DFT results

formula	symmetry	case	theory	remark	result	observed
CsY2TlTe4	P-6m2	-1.2% biaxial strain in the (0001) plane	HSE06	-	lattice constant a 4.424 Å; lattice constant c 17.25 Å; density 5.825 g/cm³; mean distance to the nearest neighbour 3.223 Å; shortest distance from Tl to its first shell of neighbours 3.489 Å; longest distance from Tl to its first shell of neighbours 3.489 Å	-
TaW3S5Se3	No. 8	-1% biaxial strain in the (100) plane	r²SCAN+D3(BJ)	-	lattice constant a 25.79 Å; lattice constant b 3.227 Å; lattice constant c 5.589 Å; density 8.253 g/cm³; mean distance to the nearest neighbour 2.435 Å; shortest distance from S to its first shell of neighbours 2.398 Å	-
Ruddlesden-Popper strontium orthotitanate	No. 139	+1% biaxial strain in the (001) plane	PBEsol	-	lattice constant a 3.915 Å; lattice constant c 12.44 Å; density 5.002 g/cm³; mean distance to the nearest neighbour 2.102 Å; shortest distance from Ti to its first shell of neighbours 1.957 Å; longest distance from Ti to its first shell of neighbours 1.972 Å	unstrained Sr2TiO4 (I4/mmm): a = 3.885, c = 12.59 Å (powder diffraction), density 4.7 g/cm³
Mn3Ga	P63/mmc	at 4 GPa	PBEsol	not the ground state	lattice constant a 5.032 Å; lattice constant c 4.067 Å; density 8.736 g/cm³; mean distance to the nearest neighbour 2.439 Å; shortest distance from Mn to its first shell of neighbours 2.413 Å; longest distance from Mn to its first shell of neighbours 2.618 Å	Mn3Ga (D0_19, P63/mmc): a = 5.31, c = 4.358 Å (sputtered film on Ru (0001)); Mn3Ga (tetragonal, I4/mmm) at ambient pressure: density 7184 kg/m³ (300 K, from X-ray cell)
In2Al2PAs3	Cmm2	-1.5% biaxial strain in the (001) plane	HSE06	-	lattice constant a 8.102 Å; lattice constant b 8.127 Å; lattice constant c 5.929 Å; density 4.588 g/cm³; mean distance to the nearest neighbour 2.457 Å; shortest distance from In to its first shell of neighbours 2.551 Å	-
Ru3Ni2Al5	No. 10	+1.5% biaxial strain in the (001) plane	r2SCAN	-	lattice constant a 6.570 Å; lattice constant b 3.068 Å; lattice constant c 6.424 Å; density 7.125 g/cm³; mean distance to the nearest neighbour 2.514 Å; shortest distance from Ni to its first shell of neighbours 2.508 Å	-
TiNiCu4Al2	Pmmm	-2% biaxial strain in the (010) plane	r2SCAN	-	lattice constant a 3.394 Å; lattice constant b 5.446 Å; lattice constant c 5.394 Å; density 6.907 g/cm³; mean distance to the nearest neighbour 2.541 Å; shortest distance from Cu to its first shell of neighbours 2.522 Å	-
WAlO4	No. 65	+1.5% uniaxial strain along [010]	r2SCAN	-	lattice constant a 6.331 Å; lattice constant b 6.735 Å; lattice constant c 2.811 Å; density 7.614 g/cm³; mean distance to the nearest neighbour 1.904 Å; shortest distance from Al to its first shell of neighbours 1.886 Å	unstrained WAlO4 (C2/m): density 7.69 g/cm³ (single crystal)
Ti3TaIn2C2	No. 156	-	r2SCAN	-	lattice constant a 3.125 Å; lattice constant c 14.27 Å; density 7.958 g/cm³; mean distance to the nearest neighbour 2.351 Å	-
Ge2SnSe2Te2	No. 12	-	rev-vdW-DF2	-	lattice constant a 12.24 Å; lattice constant b 3.917 Å; lattice constant c 8.821 Å; density 5.885 g/cm³; mean distance to the nearest neighbour 2.666 Å; β of the conventional cell 115.4 °	-
yttrium sulfide (Y2S3)	No. 70	+1% biaxial strain in the (001) plane	r2SCAN	-	lattice constant a 8.034 Å; lattice constant b 11.21 Å; lattice constant c 23.46 Å; density 3.447 g/cm³; mean distance to the nearest neighbour 2.728 Å; shortest distance from Y to its first shell of neighbours 2.723 Å	unstrained Y2S3 (δ, P21/m): density 3.87 g/cm³
C4H7BrINS2	No. 9	-4.5% uniaxial strain along [100]	HSE06+D3	-	lattice constant a 15.03 Å; lattice constant b 5.970 Å; lattice constant c 12.22 Å; density 2.441 g/cm³; mean distance to the nearest neighbour 1.389 Å; shortest distance from S to its first shell of neighbours 1.692 Å	C4H7BrINS2 (Cc): a = 15.687, b = 5.807, c = 12.675 Å (293 K, X-ray diffraction, on the paper's own axes)